{"formula": "NdCoAsO", "sg": "P4/nmm", "xc": "PBEsol+U", "net magnetic moment [μB/atom]": 0.88}
{"formula": "VSe2 (vanadium diselenide)", "case": "two-dimensional crystal", "xc": "LDA", "remark": "doubtful", "work function [eV]": 5.75}
{"formula": "(110)-oriented MnP-type palladium monogermanide surface", "sg": "Pnma", "case": "7.6 Å slab", "xc": "r²SCAN", "computed band gap [eV]": 0.00}
{"formula": "MgCoGa2", "sg": "P21/c", "xc": "r²SCAN", "density of states within about 0.4 eV of the Fermi level [states/eV per atom]": 0.346}
{"formula": "wolframite-type MgWO4", "sg": "P2/c", "case": "Sr substituting for Mg, 12.5% Sr", "xc": "HSE06", "computed widest gap near the Fermi level [eV]": 4.961, "computed gap between filled and empty levels [eV]": 4.961, "lab value": "MgWO4 (P2/c): optical gap = 4.17 eV (at an unstated temperature, by ultraviolet–visible spectroscopy, on a sample made by solid-state reaction)"}
{"formula": "HfTiSnS6", "case": "Ti_Hf^0 defect in a sheet, 36-site supercell", "xc": "r²SCAN", "remark": "doubtful", "ionization energy [eV]": 6.69}
{"formula": "Pt3Ni4", "sg": "R-3m", "xc": "MEAM (force field)", "volume [Å³/atom]": 13.0}
{"formula": "GaGeO3", "sg": "P-31m", "xc": "SCAN+rVV10", "formation energy [eV/atom]": -1.87}
{"formula": "SrSn5Te6", "sg": "C2/m", "case": "Ga substituting for Sn (site 3 of 3), 1 in 15", "xc": "HSE06", "remark": "doubtful: it includes the strain energy of another functional's geometry", "substitution energy [eV]": 0.51}
{"formula": "SnAs (tin arsenide)", "sg": "I4mm", "case": "(100) face, 5.9 Å slab", "xc": "PET-OMat-S (machine-learned potential)", "surface energy [J/m2]": 0.49}
{"formula": "Co4Pt5Cu", "sg": "Cm", "xc": "PET-OMat-S (machine-learned potential)", "volume [Å³/atom]": 13.6}
{"formula": "PtCoGe", "sg": "P3m1", "xc": "SevenNet-l3i5 (machine-learned potential)", "lowest optical phonon at the zone centre (negative if imaginary) [cm⁻¹]": 65.17}
{"formula": "Pd7CuAs2", "sg": "I4/mmm", "case": "(100) surface, 7.9 Å film", "xc": "optB88-vdW", "remark": "doubtful: it includes the strain energy of another functional's geometry", "surface energy [J/m2]": 1.33}
{"formula": "(100)-oriented Cs2PtF4Cl2 surface", "sg": "I4/mmm", "case": "10.4 Å slab", "xc": "HSE06", "mean distance to the nearest neighbour [Å]": 2.319, "distance between the film's outermost nuclei [Å]": 9.623, "shortest distance between two atoms [Å]": 1.946}
{"formula": "ScFe6Sn6", "sg": "P6/mmm", "case": "Ga_Sn defect (site 3 of 3), substituted fraction x = 1/18", "xc": "PBEsol", "substitution energy [eV]": 0.05}
{"formula": "monoclinic gallium sesquisulfide", "case": "Mn_Ga defect (site 1 of 2), substituted fraction x = 1/24", "xc": "HISS", "computed widest gap near the Fermi level [eV]": 2.155, "net spin moment of the cell [μB]": 4, "largest spin moment on one atom [μB]": 4.460, "lab value": "undoped Ga2S3 (Cc): band gap = 3.4 eV"}
{"formula": "(100)-oriented ZrAu2 surface", "sg": "I4/mmm", "case": "8.9 Å slab", "xc": "PBEsol", "work function [eV]": 4.23}
{"formula": "Ca3InNSb2", "sg": "Immm", "xc": "r²SCAN", "lattice constant a [Å]": 4.615, "lattice constant b [Å]": 4.727, "lattice constant c [Å]": 15.92}
{"formula": "Lu3InO6", "sg": "R-3", "xc": "LMBJ", "computed band gap [eV]": 5.39}
{"formula": "(110)-oriented HfPdCuGa surface", "sg": "F-43m", "case": "4.4 Å slab", "xc": "LDA", "remark": "doubtful: it includes the strain energy of another functional's geometry", "surface energy [J/m2]": 2.04}
{"formula": "(001)-oriented V2MoO6 surface", "sg": "P42/mnm", "case": "16.5 Å slab", "xc": "PBEsol+U", "work function [eV]": 4.18}
{"formula": "Hf6PtGe2", "sg": "P31m", "case": "Au substituting for Pt, 1 in 6", "xc": "r²SCAN", "density of states within about 0.4 eV of the Fermi level [states/eV per atom]": 0.768}
{"formula": "VH4O2Cl2", "sg": "C2/m", "case": "Cl_i^0 defect, 45-site supercell", "xc": "PBEsol+U", "remark": "not the ground state", "net spin moment of the cell [μB]": 14, "largest spin moment on one atom [μB]": 2.699}
{"formula": "ScAgTe2", "sg": "P2/m", "xc": "M06-2X", "computed widest gap near the Fermi level [eV]": 3.191, "computed gap between filled and empty levels [eV]": 3.191}
{"formula": "TaS5", "sg": "P21/m", "case": "two-dimensional crystal, 1 layer thick", "xc": "r²SCAN", "density of states within about 0.2 eV of the Fermi level [states/eV per atom]": 0.259}
{"formula": "Mo3Se4", "sg": "R-3", "case": "Te substituting for Se (3-fold site), 1 in 16", "xc": "WC", "remark": "doubtful: it includes the strain energy of another functional's geometry", "substitution energy [eV]": 0.54}
{"formula": "(11-20)-oriented RaSnF6 surface", "sg": "R-3", "case": "11.3 Å slab", "xc": "HSE06", "remark": "doubtful: it includes the strain energy of another functional's geometry", "surface energy [J/m2]": 0.20}
{"formula": "MnSn2 (manganese distannide)", "sg": "I4/mcm", "case": "Ru_Mn defect, 12.5% Ru-doped", "xc": "PBEsol", "lattice constant a [Å]": 6.506, "lattice constant c [Å]": 5.352, "mean distance from the doped site to its 10 nearest neighbours [Å]": 2.777, "change in volume per atom [%]": 0.609}
{"formula": "(110)-oriented Fe5CoPt4 surface", "sg": "Pmmm", "case": "4.3 Å slab", "xc": "PBEsol", "surface energy [J/m2]": 2.09}
{"formula": "Mg6InAl", "sg": "P4/mmm", "xc": "PET-MAD-S 1.6 (machine-learned potential)", "elastic constant C44 [GPa]": 28.59, "Poisson's ratio (Hill average)": 0.259}
{"formula": "Y2Ir2O7", "sg": "Fd-3m", "xc": "HSE06", "formation energy [eV/atom]": -2.12}
{"formula": "KRhTe2", "sg": "P-3m1", "case": "Ru_Rh defect, substituted fraction x = 1/9", "xc": "PBEsol", "net spin moment of the cell [μB]": 0.977, "largest spin moment on one atom [μB]": 0.301}